First-principles data

According to PET-OMat-S+D3(BJ) (machine-learned potential), As2 Ba2 Sr1 (P3̄m1) has a volume of 35.9 Å3/atom.
At the DFT (PBEsol) level, Fe9 Ge1 (C2/m) shows a volume of 11.1 Å3/atom.
According to r2SCAN-L, ThCr2Si2-type LaNi₂As₂ (-0.75% (001) biaxial strain) has a volume of 17.5 Å3/atom.
Measurements on Al2O3 (C2/m) find a volume of 9.37 Å³/atom (diffraction). At the rigid-ion Morse (force field) level, theta-Al2O3 (C2/m) shows a volume of 8.9 Å3/atom.
At the DFT (r2SCAN) level, Au1 Mg2 N1 (R3̄m) shows a volume of 14.4 Å3/atom.
According to BEEF-vdW, Ag2ThBr6 (P-31m) has a volume of 34.5 Å3/atom.
At the r2SCAN+D3(BJ) level, V3GeS8 (Immm) shows a volume of 18.2 Å3/atom.
According to BEEF-vdW, O6 Pt1 Se1 Sr1 (P312) has a volume of 13.9 Å3/atom.
At the DFT (PBEsol) level, Ge1 Mg1 O6 Sc2 (P3̄m1) shows a volume of 11.8 Å3/atom.
At the WC level, Ga2 La1 Ni2 Sc1 (P3̄m1) shows a volume of 17.8 Å3/atom.
At the MS1 level, Hf1 Mo2 Si6 (C222) shows a volume of 14.1 Å3/atom.
According to hybrid DFT (HSE06), Pt6 Se1 Te3 (R3) has a volume of 20.4 Å3/atom.